Calculated properties

DFT-r2SCAN gives MgGeAs2 (I-42d) a bulk modulus of 60 GPa.
PET-MAD-S 1.6 (machine-learned potential) predicts that cubic SrF2(1 1 0) (Fm-3m) (4.1 Å film) has an E_surf of 0.61 J/m². Experiment gives SrF2 (fluorite, Fm-3m) a surface energy of 0.356 J/m² (controlled cleavage).
DFT-PBEsol predicts that In3GaP4(11-20) (R3m) (10.2 Å film) has an E_vac − E_CBM of 4.23 eV.
PBE0+D3(BJ)-ATM predicts that KLaZrSnO6 (I4/mmm) (remark: doubtful: it includes the strain energy of another functional's geometry) has a mixing enthalpy with respect to P4/mmm KLaSn2O6 and P4/mmm KLaZr2O6 of -16.88 meV/atom.
DFT-PBE gives substitutional zinc on the silver site in wurtzite AgI (25% Zn) a calculated largest E_g near the Fermi energy of 0.391 eV and a calculated ε(lowest unoccupied) − ε(highest occupied) of 0.000 eV. Experiment gives undoped AgI (P63mc) a band gap of 2.8 eV.
SevenNet-0 (machine-learned potential) predicts that LaIn3 (Pm-3m) has a ΔE_f of -0.50 eV atom⁻¹. In experiments on it, the formation enthalpy is -49.94 kcal/mol, or -0.5414 eV/atom (AuCu3 type, 298 K, DTA).
DFT-PBEsol gives substitutional copper on the aluminum site (6-fold site) in Co2GaAl2 (P3m1) (1 in 12) a lattice parameter a of 3.975 angstrom, a cell length c of 4.819 angstrom, a ⟨d⟩ from the doped site to its 6 NNs of 2.397 angstrom and an atomic volume change ΔΩ/Ω_0 of -0.427 %.
DFT-PBEsol gives BeVMn(0 1 0) (Ama2) (7.7 Å film) (remark: doubtful) an E_surf of 3.31 J/m².
DFT-PBEsol gives Ge3Sn3Si2 (Cm) a mean density of states in a window of roughly ±0.4 eV centred on E_F of 0.104 states/eV per atom.
DFT-PBE gives MgCuO3 (R-3) a magnetic moment of 0.20 Bohr magnetons per atom.
DFT-PBE gives double perovskite LiLa2RuO6(0 1 0) (11.6 Å film) (remark: not the ground state) an E_surf of 1.02 J/m².
PBE+D3(BJ) predicts that a 2D form of 1T-HfS2 (3 layers) has an E_vac − E_VBM of 6.30 eV.
HSE06@PBE gives In2GaAlO6 (P-6m2) a calculated largest E_g near the Fermi energy of 3.521 eV and a calculated ε(lowest unoccupied) − ε(highest occupied) of 3.521 eV.
DFT (LDA) gives Si2CGe (P3m1) a mean density of states in a window of roughly ±0.2 eV centred on E_F of 0.191 states/eV per atom.
revTPSS predicts that SrCd2As2(0001) (P-3m1) (14.7 Å film) has an E_vac − E_VBM of 4.05 eV.
DFT-r2SCAN gives WSnS4 (Imma) a calculated bandgap energy of 0.00 eV.
DFT-PBE gives a neutral silicon-site vacancy in Ni2GeSi (Pmm2) (32-atom cell) a mean density of states in a window of roughly ±0.4 eV centred on E_F of 0.505 states/eV per atom.
DFT (LDA) gives a 2D form of Hf4Se5S3 (remark: doubtful: the cell and its end members may not have kept one structure) a mixing energy relative to isostructural HfS2 and HfSe2 sheets of 0.616 meV/atom.
PBE+D3(BJ) gives a 2D form of Hf3TiS8 (P2/m) (2 layers) a cleavage energy E_cl of 0.44 J/m².
PET-OMat-S (machine-learned potential) gives a neutral Si vacancy (site 2 of 3) in open-framework Si (Si24) (Cmcm) (36-atom cell, from the pure elements) a formation enthalpy of 3.67 eV.
DFT-PBE gives Te8S(1 0 0) (C2) (11.0 Å film) (remark: doubtful: the k-points may have missed a band edge, or a crossing of bands) an E_vac − E_VBM of 4.64 eV.
PET-MAD-S 1.6 (machine-learned potential) gives NbW (Pm-3m) a bulk modulus of 163 GPa.
DFT-PBEsol gives InGaAl2N4(0 1 0) (Cm) (4.8 Å film) an E_surf of 1.95 J/m².
DFT-PBE gives W5Mo(0 1 0) (Cmmm) (6.8 Å film) an E_surf of 3.29 J/m².
PBEsol+D3 gives In3AsSb2(1 0 0) (Imm2) (6.9 Å film) (remark: doubtful: it includes the strain energy of another functional's geometry) an E_surf of 0.64 J/m².
DFT-r2SCAN gives SnSi2Ge3(11-20) (P3m1) (6.1 Å film, hydrogen-capped) a calculated bandgap energy of 1.71 eV.
r2SCAN+rVV10 predicts that LaBiO2I2 (P4mm) (remark: without LO-TO splitting) has a maximum zone-center phonon frequency (no LO-TO splitting) of 453 cm^-1.
r2SCAN+rVV10 gives TiGeO4(0 1 0) (Cmmm) (9.6 Å film) an E_vac − E_VBM of 7.79 eV.
HSE06@PBE gives HgTe(10-10) (P3221) (6.9 Å film) an E_vac − E_VBM of 5.17 eV. As measured, HgTe (F-43m) has an ionisation energy of 5.5 eV (photoelectric threshold).
DFT-PBEsol predicts that FeSi-type OsSi (P213) has a lattice parameter a of 4.749 angstrom. Experimentally, it has a = 4.729 Å (diffraction).
DFT-PBEsol gives PbSn4Se5(1 0 0) (I4/mmm) (8.5 Å film) a nearest-neighbor distance averaged over all atoms of 2.788 angstrom, a distance between the top and bottom atomic planes of the slab of 6.478 angstrom and a shortest interatomic distance of 2.773 angstrom.
DFT-PBEsol predicts that Rb2PdC2(11-20) (P-3m1) (10.7 Å film) has a calculated bandgap energy of 1.22 eV. In experiments on Rb2PdC2 (P-3m1), the optical gap is 2.77 eV (at the absorption edge's inflection point, at an unstated temperature, by diffuse reflectance, on a powder).